{"formula": "C", "sg": "R-3m", "case": "-2% biaxial strain in the (0001) plane", "xc": "GFN1-xTB (tight binding)", "mean atomic volume [Å^3/atom]": 8.4, "lab value": "unstrained C (Fd-3m): volume 5.67 Å³/atom (293 K, diffraction)"}
{"formula": "YGaO3", "sg": "R32", "xc": "PBEsol", "mean atomic volume [Å^3/atom]": 12.0}
{"formula": "MgZnSn2O6", "sg": "R3", "case": "-1.2% biaxial strain in the (0001) plane", "xc": "PBE+D3(BJ)", "mean atomic volume [Å^3/atom]": 11.6}
{"formula": "MgZnO2", "sg": "R-3m", "case": "-1% biaxial strain in the (0001) plane", "xc": "PBE+D3(BJ)", "mean atomic volume [Å^3/atom]": 9.5}
{"formula": "Pt3S2Se4", "sg": "Cm", "case": "-1% uniaxial strain along [001]", "xc": "GFN1-xTB (tight binding)", "remark": "doubtful: it relaxed to a cell whose proportions differ from the given one's by over 8%", "mean atomic volume [Å^3/atom]": 18.9}
{"formula": "Mo3WS8", "sg": "Imm2", "xc": "optB88-vdW", "mean atomic volume [Å^3/atom]": 18.5}
{"formula": "hexagonal WC", "sg": "P-6m2", "case": "-4.5% biaxial strain in the (0001) plane", "xc": "PET-OMat-S (machine-learned potential)", "mean atomic volume [Å^3/atom]": 9.8, "lab value": "unstrained WC (P-6m2): volume 10.32 Å³/atom (diffraction)"}
{"formula": "RuCoNi3Al5", "sg": "Amm2", "case": "-3% uniaxial strain along [010]", "xc": "PET-OMat-S (machine-learned potential)", "mean atomic volume [Å^3/atom]": 12.2}
{"formula": "Co4GeSi3", "sg": "P21", "case": "+1% uniaxial strain along [001]", "xc": "PET-OMat-S (machine-learned potential)", "mean atomic volume [Å^3/atom]": 11.3}
{"formula": "CdIn2GeO6", "sg": "P-6m2", "case": "at 7.5 GPa", "xc": "LDA", "mean atomic volume [Å^3/atom]": 12.1}
{"formula": "Ba3ZrSn2O9", "sg": "P4/mmm", "xc": "PBEsol", "mean atomic volume [Å^3/atom]": 14.3}
{"formula": "Rh2NiAgAl12", "sg": "I4/mmm", "xc": "PBEsol", "mean atomic volume [Å^3/atom]": 15.0}
{"formula": "Sn4P3", "sg": "R-3m", "xc": "LDA", "mean atomic volume [Å^3/atom]": 22.1}
{"formula": "Sn3PbGe4Si4", "sg": "Cm", "xc": "PET-OMat-S (machine-learned potential)", "mean atomic volume [Å^3/atom]": 26.8}
{"formula": "zinc-blende SiGe", "case": "+1.2% biaxial strain in the (110) plane", "xc": "GFN1-xTB (tight binding)", "mean atomic volume [Å^3/atom]": 23.5}
{"formula": "AuRuC2O6", "sg": "R-3", "xc": "MACE-MPA-0 (machine-learned potential)", "remark": "doubtful: it relaxed to a cell whose proportions differ from the given one's by over 8%", "mean atomic volume [Å^3/atom]": 11.8}
{"formula": "In4AlP2As3", "sg": "C2", "xc": "PET-MAD-S 1.6 (machine-learned potential)", "mean atomic volume [Å^3/atom]": 26.1}
{"formula": "Cd4S3Se", "sg": "Pmm2", "xc": "MACE-MPA-0 (machine-learned potential)", "mean atomic volume [Å^3/atom]": 27.2}
{"formula": "W", "xc": "PBEsol", "mean atomic volume [Å^3/atom]": 15.7, "lab value": "volume 15.85 Å³/atom (diffraction)"}
{"formula": "CaZnAsI", "sg": "Pmm2", "xc": "MACE-MPA-0 (machine-learned potential)", "mean atomic volume [Å^3/atom]": 34.9}
{"formula": "Li2TaPO6", "sg": "R3", "xc": "PBE", "mean atomic volume [Å^3/atom]": 9.1}
{"formula": "Zn7SSe6", "sg": "Imm2", "case": "+1.2% uniaxial strain along [100]", "xc": "PBEsol", "mean atomic volume [Å^3/atom]": 22.0}
{"formula": "gamma-GeTe", "sg": "Pnma", "xc": "LDA", "mean atomic volume [Å^3/atom]": 26.0, "lab value": "GeTe (Fm-3m): volume 27.16 Å³/atom (diffraction)"}
{"formula": "NbP", "sg": "I41md", "case": "-0.5% biaxial strain in the (001) plane", "xc": "PET-OMat-S (machine-learned potential)", "mean atomic volume [Å^3/atom]": 16.1}
{"formula": "CaMoO2S", "sg": "P4/mmm", "xc": "MACE-MPA-0 (machine-learned potential)", "mean atomic volume [Å^3/atom]": 16.7}
{"formula": "ZrVC2", "sg": "P4/mmm", "xc": "PBEsol", "mean atomic volume [Å^3/atom]": 10.8}
{"formula": "spinel Co3O4", "case": "at 1.5 GPa", "xc": "PBE", "mean atomic volume [Å^3/atom]": 9.4, "lab value": "Co3O4 (Fd-3m) at ambient pressure: volume 9.37 Å³/atom (diffraction)"}
{"formula": "Pd3Ni4", "sg": "R3m", "case": "spins ferromagnetic", "xc": "PBEsol", "mean atomic volume [Å^3/atom]": 12.4}
{"formula": "HfTiFe2H2", "sg": "Amm2", "xc": "PET-OMat-S (machine-learned potential)", "mean atomic volume [Å^3/atom]": 10.4}
{"formula": "MnCo2", "sg": "P-3m1", "xc": "PW91", "mean atomic volume [Å^3/atom]": 10.4}
{"formula": "SiSe2", "sg": "Ibam", "case": "-2.4% uniaxial strain along [001]", "xc": "PBE+D3", "mean atomic volume [Å^3/atom]": 28.1, "lab value": "unstrained SiSe2 (Ibam): volume 28.28 Å³/atom (diffraction)"}
{"formula": "In2GeSiO7", "sg": "Cm", "xc": "PBEsol", "mean atomic volume [Å^3/atom]": 12.5}